Computed values

* SrSnO₃ (0 1 1) surface (Imma), outermost layer half a layer of O, subsurface Sn, from the bulk band edges: HSE electron affinity 4.80 eV
* orthorhombic Sr₂Si (0 0 1) surface, outermost layer Sr, subsurface Si: r²SCAN computed surface bandgap E_g 0.34 eV
* GdAuIn (101̄0) surface (P6̄2m), outermost layer Gd, subsurface Au: r²SCAN out-of-plane displacement of outer gadolinium atoms (positive away from the slab centre) -0.18 Å
* Ni₃N (P6₃22), dilute limit of Si doping: r²SCAN (remark: it replaces Ni; with a chemical potential of 0.0 eV for the replaced atom) solution energy E_sol (elemental solute reference) 0.25 eV
* TmMo₆Se₈ (101̄1) surface (R3̄), outermost layer half a layer of Tm, subsurface Se: r²SCAN out-of-plane displacement of outer thulium atoms (positive away from the slab centre) -1.85 Å
* La₂MgMnO₆ (R3̄), neutral vacant O site (Va(O)), O-rich limit: r2SCAN+U E_form 4.47 eV
* ordered CdTe₀.₂Se₀.₈ (101̄0) surface (P3m1), outermost layer Cd₅Se₅, subsurface Cd₅Te₂Se₃, from the bulk band edges: HSE electron affinity 4.72 eV
* calcium ferrite-type SrSc₂O₄, antisite Sr on the Sc sublattice (Sr(Sc)), on the 4c site with fractional coordinates (0.07, 0.25, 0.39): r2SCAN with HSE06 band edges (remark: further charges may be stable) transition level ε(0/-1) measured from the VBM 1.02 eV, transition level ε(0/-1) measured down from the CBM 4.13 eV
* SrFeRuO₆ (112̄2) surface (P312), outermost layer O, subsurface 2 O, from the bulk band edges: HSE IP 7.01 eV
* SrSi7P10 (P1), As on Si's site, site 1a at 0.42 0.3 0.74, in the growth that favours it most: r2SCAN with HSE06 band edges formation energy at the VBM for charge state +1 0.23 eV, formation energy at the VBM for charge state 0 1.39 eV
* Mg₂ZnO₃ (P3̄m1), vacant Zn site (Va(Zn)), under the most favorable growth conditions for the defect: r2SCAN with HSE06 band edges ΔH_f (E_F = E_VBM + E_g/2) 0.74 eV
* alpha-quartz-type GaAsO₄, Mo substitutional on As (Mo(As)): r2SCAN with HSE06 band edges (remark: further charges may be stable) transition level ε(+1/-1) measured from the VBM 4.42 eV, transition level ε(+1/-1) measured down from the CBM 0.98 eV
* Ba₃Ta₅O₁₅ (1 0 0) surface (P4/mbm), outermost layer TaO (out of TaO₂), subsurface O (out of TaO₂), Ba, O, O, TaO, O, O, BaTaO, O, O, TaO, O, O, Ba and TaO₂: r²SCAN out-of-plane displacement of outer tantalum atoms (positive away from the slab centre) -0.35 Å, out-of-plane displacement of outer oxygen atoms (positive away from the slab centre) -0.07 Å
* NiRh₂F₁₂ (P1̄): HSE computed band gap of the monolayer 1.98 eV
* wurtzite AlN (P6₃mc), Ga–Li defect pair (Ga(Al)–Li(Al)): r²SCAN energy of the lowest-lying structure found with net charge -2 and pair distance 4.37 Å, referenced to the closest pair -0.02 eV
* SrCrF4 (I4/mcm), (001) surface, ending in half a plane of Cr over 2 F, from the bulk band edges: HSE IP 6.17 eV
* baddeleyite-type HfO₂, S–Ti defect pair (S(O)–Ti(Hf)): r²SCAN transition level ε(+4/+2) measured from the VBM 1.04 eV, transition level ε(+2/0) measured from the VBM 1.26 eV, transition level ε(0/-1) measured from the VBM 3.35 eV, transition level ε(-1/-2) measured from the VBM 4.35 eV
* CaMg₃GeN₄ (Cm), Li substitutional on Ca (Li(Ca)): r2SCAN with HSE06 band edges (remark: further charges may be stable) number of unpaired electrons (q = 0) 1, number of unpaired electrons (q = -1) 0.00
* Ruddlesden–Popper Sr₃Ti₂O₇ (1 1 0) surface, outermost layer half a layer of O, subsurface Sr₃Ti₂O₃, from the bulk band edges: HSE electron affinity 3.30 eV
* CaFeO₂Cl (1 0 1̄) surface (C2/m), outermost layer Cl, subsurface FeO₂: r2SCAN+U surface energy γ 0.62 J/m^2
* SrSeO₃ (P2₁/m), Li substitutional on Sr (Li(Sr)): r2SCAN with HSE06 band edges (remark: further charges may be stable) transition level ε(0/-1) measured from the VBM 1.28 eV, transition level ε(0/-1) measured down from the CBM 3.87 eV
* Sr₂ZnN₂ (I4/mmm): r²SCAN volume per atom 19.0 A^3/atom [lab value: volume 19.24 Å³/atom (diffraction)]
* Mg₂GeO₄ (Imma), antisite Mg on the Ge sublattice (Mg(Ge)), under the most favorable growth conditions for the defect: r2SCAN with HSE06 band edges ΔH_f (E_F = E_VBM + E_g/2) 2.20 eV
* ZnNi(CN)₄ (1 0 2) surface (P4₂/mcm), outermost layer N (out of CN), subsurface C (out of CN) and CN: r²SCAN E_CBM − E_SS (lowest unoccupied surface state) 0.17 eV, direction-averaged surface stress (tensile positive) 0.3 N/m
* CaZr₂TeO₈ (Cmmm), antisite Zr on the Te sublattice (Zr(Te)): HSE (remark: further charges may be stable) transition level ε(-1/-2) measured from the VBM 0.94 eV, transition level ε(-1/-2) measured down from the CBM 3.00 eV
* 6H-SiC, Al substitutional on Si (Al(Si)), site 2a: 0 0 0: DD-RSH-CAM (remark: further charges may be stable) transition level ε(0/-1) measured from the VBM 0.69 eV, transition level ε(0/-1) measured down from the CBM 2.46 eV [lab value: SiC (6H, P63mc): defect level above the valence band 200 meV (for Al, acceptor, Si site), defect level above the valence band 0.23 eV (for Al, acceptor)]
* CrPSe₂S₂ (C2/m): r2SCAN+rVV10 net moment μ_net of the free-standing layer 3 μB per formula unit, vertical distance between the top and bottom atoms of a layer 3.60 Å, layer-to-layer distance in the crystal 6.19 Å, distance of closest approach between atoms of different layers 3.72 Å
* vysotskite (PdS), F substitutional on S (F(S)), under the most favorable growth conditions for the defect: r2SCAN with HSE06 band edges ΔH_f (E_F = E_VBM + E_g/2) -0.31 eV
* C54 RuAl₂, vacant Al site (Va(Al)), under the most favorable growth conditions for the defect: r2SCAN with HSE06 band edges formation energy at the VBM for charge state 0 1.94 eV, formation energy at the VBM for charge state -1 1.94 eV, formation energy at the VBM for charge state -2 1.94 eV, formation energy at the VBM for charge state -3 1.96 eV
* Ba₂Nb₅O₉ (1 0 1) surface (P4/mmm), outermost layer half a layer of O, subsurface Nb₂O₂, 2 O and BaNbO and, on the other side, outermost layer half a layer of O, subsurface BaNbO, NbO, BaNbO, 2 O and Nb₂O₂: r²SCAN average surface energy of the two slab faces 1.61 J/m^2, tensile surface stress averaged over both faces and all in-plane directions 1.4 N/m
* Ga₂O₃ (Pbcn), Zn substitutional on Ga (Zn(Ga)): r2SCAN with HSE06 band edges number of unpaired electrons (q = +2) 1, number of unpaired electrons (q = +1) 0.00, number of unpaired electrons (q = 0) 1, number of unpaired electrons (q = -1) 0.00
* Pb₂Ti₃O₈ (1 0 0) surface (C2/m), outermost layer Pb, subsurface O: r2SCAN+rVV10 out-of-plane displacement of outer lead atoms (positive away from the slab centre) -0.12 Å